Sr2CoO3F (Aea2, #41)
functional: DFT (r2SCAN)
average volume per atom: 14 A^3/atom

Lu2Pd2In (P4/mbm, #127)
functional: DFT (r2SCAN)
average volume per atom: 21 A^3/atom

Na2CuBe3P3 (P63mc, #186)
functional: DFT-PBEsol
average volume per atom: 16 A^3/atom

AuTe2I (Pmma, #51)
functional: r2SCAN+D4
average volume per atom: 31 A^3/atom
experimental value: volume 30.24 Å³/atom (diffraction)

Li2In2GeSe6 (Cc, #9)
functional: r2SCAN+rVV10
average volume per atom: 26 A^3/atom
experimental value: volume 25.68 Å³/atom (296 K, diffraction)

CsUF7 (Pmmn, #59)
functional: DFT (r2SCAN)
average volume per atom: 20 A^3/atom

CeTe (Cmcm, #63)
functional: DFT-PBE
average volume per atom: 31 A^3/atom
experimental value: CeTe (Fm-3m): volume 31.95 Å³/atom (diffraction)

Li2GaAlO4 (C2221, #20)
functional: DFT (r2SCAN)
average volume per atom: 11 A^3/atom

Cs2TaOI5 (I4mm, #107)
functional: r2SCAN+rVV10
average volume per atom: 41 A^3/atom

CeIrPtB2 (Fdd2, #43)
functional: DFT-PBE
average volume per atom: 15 A^3/atom

CuHgTeI (Pmma, #51)
functional: r2SCAN+rVV10
average volume per atom: 31 A^3/atom

Tl2SbAsO6 (P-31c, #163)
functional: r2SCAN+rVV10
average volume per atom: 16 A^3/atom

Na2ZnTe2 (Ibam, #72)
functional: DFT-PBE
average volume per atom: 30 A^3/atom

Sr2VO3Cl (P4/nmm, #129)
functional: r2SCAN+U+rVV10
average volume per atom: 16 A^3/atom

Cs8Co5O14 (P321, #150)
functional: r2SCAN+U
average volume per atom: 27 A^3/atom

Ti6BiSb (Pmna, #53)
functional: DFT-PBE
average volume per atom: 18 A^3/atom